First-principles data

berthierite (FeSb2S4) (Pnma) by GGA-PBEsol => unit cell dimension a 11.008 angstrom, b 3.590 angstrom, lattice parameter c 13.402 angstrom; vs experiment: a = 11.423, b = 3.765, c = 14.174 Å (diffraction, on the paper's own axes)